Calculated properties

## ScGaAl2N4 [Cm], +2.4% biaxial strain in the (010) plane
DFT (PBEsol) results
V/N: 12.1 Å³/atom

## La2O6RuTi [P4/mmm]
DFT (r2SCAN) results
V/N: 12.3 Å³/atom

## Ru2TaTi [Fm-3m], 3 GPa
SevenNet-0 (machine-learned potential) results
V/N: 15.2 Å³/atom

## AgBa2Si3 [Fddd], -1.2% [001] uniaxial strain
DFT (PBE) results
V/N: 26.6 Å³/atom
observed: unstrained AgBa2Si3 (Fddd): volume 26.30 Å³/atom (diffraction)

## O6Si2Sn [C2]
optB88-vdW results
V/N: 13.7 Å³/atom

## PRu2 [Pnma], (001) plane strained biaxially by -1%
DFT (PBEsol) results
V/N: 12.8 Å³/atom
observed: unstrained PRu2 (Pnma): volume 13.09 Å³/atom (diffraction)

## Al6As6BiGa [R3m]
MACE-MPA-0 (machine-learned potential) results
V/N: 24.5 Å³/atom

## CdSSe2Zn2 [Cm], -0.5% [100] uniaxial strain
DFT (PBEsol) results
V/N: 23.4 Å³/atom

## GaIn2O6Sc [R3]
MACE-MPA-0 (machine-learned potential) results
V/N: 12.1 Å³/atom

## S2W [P63/mmc]
PBE+D3(BJ) results
V/N: 17.4 Å³/atom
observed: volume 17.68 Å³/atom (diffraction)

## BrClHf [P4/nmm]
DFT (PBE) results
V/N: 22.1 Å³/atom

## Ta2MoCo9 [R3m]
DFT (PBEsol) results
V/N: 11.4 Å³/atom

## O2Si [I-42d]
r2SCAN+D3(BJ) results
V/N: 14.5 Å³/atom
observed: O2Si (P3221): volume 12.56 Å³/atom (diffraction)

## CoFe6Mn [P4/mmm], (001) plane strained biaxially by -0.5%
PET-OMat-S (machine-learned potential) results
V/N: 11.3 Å³/atom

## ordered NiIn1.5Al0.5 [Cmmm]
DFT (PBEsol) results
V/N: 18.1 Å³/atom

## ordered Ta0.8Nb0.2C [I4/mmm], 8 GPa
optB88-vdW results
V/N: 11.0 Å³/atom

## NaBa3N [P63/mmc], -1% biaxial strain in the (10-10) plane
DFT (PBEsol) results
V/N: 41.0 Å³/atom

## As4S4TeSe [Imm2], -3% uniaxial strain along [100]
DFT (LDA) results
remark: doubtful: it relaxed to a cell whose proportions differ from the given one's by over 8%
V/N: 23.0 Å³/atom

## ordered CsBr0.5I0.5 [P4/mmm]
RPBE results
V/N: 52.9 Å³/atom

## AgLu2Ge2 [P4/mbm]
DFT (PBE) results
V/N: 20.8 Å³/atom

## O2PbSn [I-4m2]
PBE+D3(BJ) results
V/N: 18.9 Å³/atom

## Au
r2SCAN+SOC results
V/N: 17.4 Å³/atom
observed: volume 16.88 Å³/atom (293 K, diffraction)

## Co3Fe [Pm-3m]
DFT (PBEsol) results
V/N: 10.6 Å³/atom

## ordered ZnS0.75Te0.25 [P3m1]
PET-MAD-S 1.6 (machine-learned potential) results
V/N: 21.7 Å³/atom

## TaNb3P4 [Cc], Cc order with 50% unlike pairs
DFT (r2SCAN) results
V/N: 15.9 Å³/atom

## LiAgB2Si2 [P-3m1]
PET-OMat-S (machine-learned potential) results
V/N: 13.7 Å³/atom

## ordered Ga0.5Al0.5P [P-4m2], +1.5% [100] uniaxial strain
rSCAN results
V/N: 20.5 Å³/atom

## LiF2H [R-3m], +1% biaxial strain in the (0001) plane
DFT (PBE) results
V/N: 8.9 Å³/atom

## Ir2NiRuSi8 [Cm]
DFT (PBE) results
V/N: 15.0 Å³/atom

## AgO6Si2Y [P4/mmm], 4 GPa
PET-OMat-S (machine-learned potential) results
V/N: 9.4 Å³/atom

## PtNiGeSi [Pm], -1.5% biaxial strain in the (010) plane
DFT (PBE) results
V/N: 14.4 Å³/atom

## Sn3Ge3N8 [C2]
DFT (r2SCAN) results
V/N: 13.0 Å³/atom